First-principles data

Crystal  Symmetry  Method  Result  experiment
SnZnO2  #187  PBE  D_calc 5.669 g cm⁻³; average nearest-neighbor distance 2.232 Å; a 3.866 Å; c-axis length 4.891 Å; avg. NN distance at the Sn site (5 neighbors) 2.317 Å  -
Cs2HgF4  I4/mmm  PBEsol  D_calc 5.819 g cm⁻³; average nearest-neighbor distance 2.450 Å; a 4.647 Å; c-axis length 14.34 Å; avg. NN distance at the Hg site (6 neighbors) 2.296 Å  a = 4.625 Å (single crystal, single-crystal diffraction)
AgLiMn2O4  Pmm2  PBEsol  D_calc 5.594 g cm⁻³; average nearest-neighbor distance 1.994 Å; a 2.969 Å; cell length b 4.019 Å; c-axis length 7.182 Å; avg. NN distance at the Ag site (6 neighbors) 2.564 Å  -
AgInS2  R-3m  PBEsol  D_calc 6.216 g cm⁻³; average nearest-neighbor distance 2.661 Å; a 3.762 Å; c-axis length 18.75 Å; shortest interatomic distance involving Ag 2.706 Å  a = 3.772, c = 19.349 Å (293 K, synchrotron powder X-ray diffraction); AgInS2 (chalcopyrite, I-42d): density 5 g/cm³ (X-ray)
AuGaSeTe  #187  PBE+D3(BJ)  D_calc 7.024 g cm⁻³; average nearest-neighbor distance 2.522 Å; a 4.112 Å; c-axis length 15.29 Å; avg. NN distance at the Au site (4 neighbors) 2.563 Å  -
B1 lanthanum bismuthide  -  PBE  D_calc 7.837 g cm⁻³; average nearest-neighbor distance 3.328 Å; a 6.656 Å; avg. NN distance at the Bi site (6 neighbors) 3.328 Å  a = 6.578 Å (NaCl type)
rhombohedral LaGaO3  R-3c  PBE  D_calc 6.992 g cm⁻³; average nearest-neighbor distance 2.087 Å; a 5.600 Å; c-axis length 13.46 Å; avg. NN distance at the La site (3 neighbors) 2.408 Å  a = 5.579, c = 13.54 Å (high-temperature, LaAlO3 type, high-temperature phase, hexagonal axes); LaGaO3 (perovskite, Pnma): density 7.208 g/cm³ (from unit-cell volume)
CeB3C3  #160  PBEsol  D_calc 5.254 g cm⁻³; average nearest-neighbor distance 1.667 Å; a 6.023 Å; c-axis length 6.295 Å; avg. NN distance at the Ce site (6 neighbors) 2.589 Å  -
Pt3Ga2Sb2  C2/m  PBE  D_calc 11.24 g cm⁻³; average nearest-neighbor distance 2.594 Å; a 12.75 Å; cell length b 3.973 Å; c-axis length 6.488 Å; cell angle beta (conventional cell) 119.5 degrees  -
ordered WS1.5Se0.5  #187  PBE+D3(BJ)  D_calc 8.350 g cm⁻³; average nearest-neighbor distance 2.430 Å; a 3.184 Å; c-axis length 24.59 Å; avg. NN distance at the W site (6 neighbors) 2.440 Å  -
ordered Zr0.75Hf0.25O2  #123  r2SCAN  D_calc 7.342 g cm⁻³; average nearest-neighbor distance 2.199 Å; a 3.593 Å; c-axis length 10.16 Å; avg. NN distance at the Hf site (8 neighbors) 2.194 Å  -
Tl2Pb2CuO6  #139  PBE  D_calc 9.547 g cm⁻³; average nearest-neighbor distance 2.117 Å; a 3.831 Å; c-axis length 23.29 Å; avg. NN distance at the Pb site (13 neighbors) 2.920 Å  -
Sn3CuO4  #99  PBE+D3(BJ)  D_calc 6.132 g cm⁻³; average nearest-neighbor distance 2.135 Å; a 3.845 Å; c-axis length 8.862 Å; avg. NN distance at the Cu site (4 neighbors) 1.955 Å  -
HfTi2O6  #164  PBEsol  D_calc 7.133 g cm⁻³; average nearest-neighbor distance 2.043 Å; a 3.465 Å; c-axis length 8.290 Å; avg. NN distance at the Ti site (8 neighbors) 2.082 Å  -
SnSSe  #7  r2SCAN  D_calc 4.125 g cm⁻³; average nearest-neighbor distance 2.456 Å; a 6.629 Å; cell length b 8.523 Å; c-axis length 6.648 Å; cell angle beta (conventional cell) 99.97 degrees  -
Pb2BiNbO6  #38  PBE  D_calc 7.446 g cm⁻³; average nearest-neighbor distance 2.070 Å; a 8.066 Å; cell length b 6.395 Å; c-axis length 7.023 Å; avg. NN distance at the Bi site (2 neighbors) 2.242 Å  -